Q: What does PBEsol give for NbO [Pm-3m, no. 221]?
A: The mean density of states in a window of roughly ±0.2 eV centred on E_F is 0.373 states/eV per atom, the isotropic shear modulus μ (Hill approximation) is 162.2 GPa, the Young's modulus (Voigt–Reuss–Hill average) is 404.1 GPa, the C11 is 588.8 GPa, the C12 is 102.6 GPa and the C44 is 123.1 GPa.

Q: What does LDA give for gamma-TiAl [P4/mmm, no. 123]?
A: The mean density of states in a window of roughly ±0.2 eV centred on E_F is 0.870 states/eV per atom and the average v_F is 3.835 10⁵ m/s.

Task: estimate the r2SCAN result for α-Ta2C [P-3m1] (+2% uniaxial strain along [0001]).
Answer: mean density of states in a window of roughly ±0.2 eV centred on E_F 0.225 states/eV per atom, strain energy E_s 7.789 meV atom⁻¹ and uniaxial normal stress (compression negative) 8.851 GPa

Task: estimate the PBEsol result for nickeline (NiAs) [P63/mmc].
Answer: mean density of states in a window of roughly ±0.2 eV centred on E_F 0.553 states/eV per atom, average v_F 5.749 10⁵ m/s, ħω_p (directional average) 6.558 eV, Drude ħω_p (ab-plane component) 6.528 eV, Drude plasma energy ħω_p along the c axis 6.617 eV and directionally averaged resistivity–mean free path product 7.950 10⁻¹⁶ Ω m²

Task: estimate the revPBE result for bcc Cr.
Answer: mean density of states in a window of roughly ±0.2 eV centred on E_F 0.673 states/eV per atom and average v_F 5.442 10⁵ m/s

Task: estimate the PBEsol result for ScAuGe [P63mc, no. 186] (+1% biaxial strain in the (0001) plane) (remark: doubtful).
Answer: mean density of states in a window of roughly ±0.2 eV centred on E_F 0.188 states/eV per atom

Q: What does PW91 give for AuIn2 [Fm-3m, no. 225] (-2% biaxial strain in the (001) plane)?
A: The mean density of states in a window of roughly ±0.2 eV centred on E_F is 0.334 states/eV per atom and the average v_F is 11.71 10⁵ m/s.

Q: What does optB86b-vdW give for cubic Laves phase LaIr2 (remark: doubtful)?
A: The mean density of states in a window of roughly ±0.2 eV centred on E_F is 0.533 states/eV per atom.

Q: What does PBEsol give for IrRhNiAl3 [P4mm, no. 99]?
A: The mean density of states in a window of roughly ±0.2 eV centred on E_F is 0.422 states/eV per atom, the isotropic shear modulus μ (Hill approximation) is 88.96 GPa, the Young's modulus (Voigt–Reuss–Hill average) is 233.8 GPa, the C11 is 304.9 GPa, the C12 is 146.6 GPa and the C13 is 183.4 GPa.

Q: What does r2SCAN give for CsCl-type YZn (+1.5% uniaxial strain along [001])?
A: The mean density of states in a window of roughly ±0.2 eV centred on E_F is 0.912 states/eV per atom, the average v_F is 3.740 10⁵ m/s, the ħω_p (directional average) is 4.435 eV, the Drude ħω_p (ab-plane component) is 4.399 eV, the Drude plasma energy ħω_p along the c axis is 4.508 eV and the directionally averaged resistivity–mean free path product is 11.63 10⁻¹⁶ Ω m².

Task: estimate the MS2 result for rock-salt ZrN.
Answer: mean density of states in a window of roughly ±0.2 eV centred on E_F 0.324 states/eV per atom and average v_F 10.42 10⁵ m/s

Q: What does r2SCAN give for TaRhW2 [P4/mmm, no. 123]?
A: The mean density of states in a window of roughly ±0.2 eV centred on E_F is 0.884 states/eV per atom, the average v_F is 4.207 10⁵ m/s, the ħω_p (directional average) is 6.134 eV, the Drude ħω_p (ab-plane component) is 6.450 eV, the Drude plasma energy ħω_p along the c axis is 5.448 eV and the directionally averaged resistivity–mean free path product is 7.261 10⁻¹⁶ Ω m².

Task: estimate the PBEsol result for AuZn2 [Fm-3m, no. 225].
Answer: mean density of states in a window of roughly ±0.2 eV centred on E_F 0.357 states/eV per atom, average v_F 11.44 10⁵ m/s, C11 94.61 GPa, C12 96.34 GPa and C44 2.37 GPa

Q: What does r2SCAN give for ScP2 [P6/mmm, no. 191]?
A: The mean density of states in a window of roughly ±0.2 eV centred on E_F is 0.431 states/eV per atom, the average v_F is 8.771 10⁵ m/s, the ħω_p (directional average) is 7.774 eV, the Drude ħω_p (ab-plane component) is 8.855 eV, the Drude plasma energy ħω_p along the c axis is 4.947 eV and the directionally averaged resistivity–mean free path product is 7.934 10⁻¹⁶ Ω m².

Q: What does PBEsol give for D022 TiAl3 (at 6 GPa)?
A: The mean density of states in a window of roughly ±0.2 eV centred on E_F is 0.414 states/eV per atom, the average v_F is 4.733 10⁵ m/s, the isotropic shear modulus μ (Hill approximation) is 104.5 GPa, the Young's modulus (Voigt–Reuss–Hill average) is 249.3 GPa, the C11 is 233.1 GPa and the C12 is 112.6 GPa.
In the lab, TiAl3 (tI8, I4/mmm) at ambient pressure shows a shear modulus of 93 GPa (polycrystal, average of single-crystal constants). In the lab, TiAl3 (tetragonal, I4/mmm) at ambient pressure shows a C11 of 217.7 GPa (single crystal) and a C12 of 57.7 GPa (single crystal). In the lab, TiAl3 (I4/mmm) at ambient pressure shows a Young's modulus of 215 GPa.

Task: estimate the PBEsol result for bcc Nb (at 3 GPa).
Answer: mean density of states in a window of roughly ±0.2 eV centred on E_F 1.471 states/eV per atom, average v_F 5.776 10⁵ m/s, ħω_p (directional average) 9.529 eV and directionally averaged resistivity–mean free path product 3.801 10⁻¹⁶ Ω m²
In the lab, Nb (Im-3m) at ambient pressure shows a plasma energy of 7.21 eV (from infrared Drude fit, optical) and a product of resistivity and mean free path of 3.72 10⁻¹⁶ Ω m² (the material constant of Mayadas et al.).